Computed values

| Compound | Symmetry | Case | experimental value | Method | Remark | Result |
|---|---|---|---|---|---|---|
| barium ruthenium gallium oxide Ba2RuGaO6 | Fm-3m | - | - | MACE-MPA-0 (machine-learned potential) | not the ground state | lowest optical phonon at the zone centre (negative if imaginary) 120.5 cm⁻¹ |
| Rb3BrI2 | P-3m1 | on the lattice of K3BrI2 | - | PBEsol | - | lowest optical phonon at the zone centre (negative if imaginary) 51.00 cm⁻¹; mean electronic relative permittivity 2.997; long-wavelength refractive index (mean over directions) 1.731; birefringence (extraordinary less ordinary index) -0.003 |
| NaScBi2O6 | R3 | +3% biaxial strain in the (0001) plane | - | r2SCAN | - | lowest optical phonon at the zone centre (negative if imaginary) 102.6 cm⁻¹ |
| theta-Al2O3 | C2/m | - | Al2O3 (α, R-3c): thermal conductivity 30 W/(m K) (298 K) | PBEsol | - | lowest optical phonon at the zone centre (negative if imaginary) 187.4 cm⁻¹; mean lattice thermal conductivity at 300 K 34.97 W/(m K); mean lattice thermal conductivity at 300 K with a single isotope of each element 35.03 W/(m K) |
| Ti-Mo-Co-Ni compound Ti8Mo2CoNi | I4/mmm | - | - | EAM (force field) | - | lowest optical phonon at the zone centre (negative if imaginary) 78.00 cm⁻¹ |
| Ba-Ag-Al compound Ba2Ag2Al | Immm | - | - | r2SCAN | - | lowest optical phonon at the zone centre (negative if imaginary) 64.69 cm⁻¹ |
| chalcopyrite CdSnAs2 | - | - | thermal conductivity 4 W/(m K) (298 K), thermal conductivity 7.5 W/(m K) (polycrystal, 300 K) | r2SCAN | - | lowest optical phonon at the zone centre (negative if imaginary) 44.46 cm⁻¹; mean lattice thermal conductivity at 300 K 9.116 W/(m K); lattice thermal conductivity across the c axis at 300 K 9.084 W/(m K); lattice thermal conductivity along the c axis at 300 K 9.181 W/(m K); mean lattice thermal conductivity at 300 K with a single isotope of each element 9.273 W/(m K) |
| Nb-Rh-Al compound NbRhAl2 | P4/mmm | - | - | rev-vdW-DF2 | - | lowest optical phonon at the zone centre (negative if imaginary) 135.5 cm⁻¹ |
| Sc-Ir-Al compound ScIr3Al2 | P4/mmm | - | - | PET-MAD-S 1.6 (machine-learned potential) | - | lowest optical phonon at the zone centre (negative if imaginary) 87.10 cm⁻¹ |
| anatase HfO2 | I41/amd | under 3 GPa pressure | - | r2SCAN | - | lowest optical phonon at the zone centre (negative if imaginary) 121.4 cm⁻¹ |
| MgCd2Sn | P4/mmm | - | - | r2SCAN | - | lowest optical phonon at the zone centre (negative if imaginary) 59.76 cm⁻¹ |
| CdZn5S5Se | P3m1 | - | - | PET-MAD-S 1.6 (machine-learned potential) | - | lowest optical phonon at the zone centre (negative if imaginary) 32.27 cm⁻¹; mean lattice thermal conductivity at 300 K 9.095 W/(m K); lattice thermal conductivity across the c axis at 300 K 10.01 W/(m K); lattice thermal conductivity along the c axis at 300 K 7.270 W/(m K); mean lattice thermal conductivity at 300 K with a single isotope of each element 9.511 W/(m K) |
| tantalum carbide Ta6C5 | C2/m | - | - | PBEsol | - | lowest optical phonon at the zone centre (negative if imaginary) 124.2 cm⁻¹; electron-phonon coupling constant λ 0.477; electrons' mean free path at 300 K 6.247 nm |
| Mo-Ni compound Mo3Ni | Pm-3n | - | - | MACE-MPA-0 (machine-learned potential) | - | lowest optical phonon at the zone centre (negative if imaginary) 89.06 cm⁻¹ |
| magnesium mercury sulfide MgHgS2 | P3m1 | - | - | PET-MAD-S 1.6 (machine-learned potential) | - | lowest optical phonon at the zone centre (negative if imaginary) 24.74 cm⁻¹ |
| As3 Ga4 In1 P2 | R3m | - | - | GFN1-xTB (tight binding) | - | lowest optical phonon at the zone centre (negative if imaginary) 32.03 cm⁻¹ |